Simulation summary

orthorhombic ScLaO$_3$, +2.4% axial strain in the [010] direction by DFT (r2SCAN) -> volume 13.5 Å³/atom; vs experiment: unstrained ScLaO3 (Pnma): volume 13.31 Å³/atom (diffraction)
Sn$_3$Ca$_2$ (Immm) by DFT-PBEsol -> volume 28.7 Å³/atom
IrMoTa$_2$ (P4/mmm) by PET-OMat-S (machine-learned potential) -> volume 16.6 Å³/atom
LaAcK$_2$O$_4$ (P2/m) by DFT (r2SCAN) -> volume 19.4 Å³/atom
AlNiRuMg (F$\bar{4}$3m) by LAK -> volume 13.5 Å³/atom
InRuSc$_2$ (P4/mmm) by PET-OMAD-S (machine-learned potential) -> volume 18.7 Å³/atom; vs experiment: volume 19.23 Å³/atom (293 K, diffraction)
C$_3$Si$_7$ (R3m) by MACE-MPA-0 (machine-learned potential) -> volume 13.2 Å³/atom
Cu$_2$SiS$_3$ (Imm2) by PET-OMat-S (machine-learned potential) -> volume 17.8 Å³/atom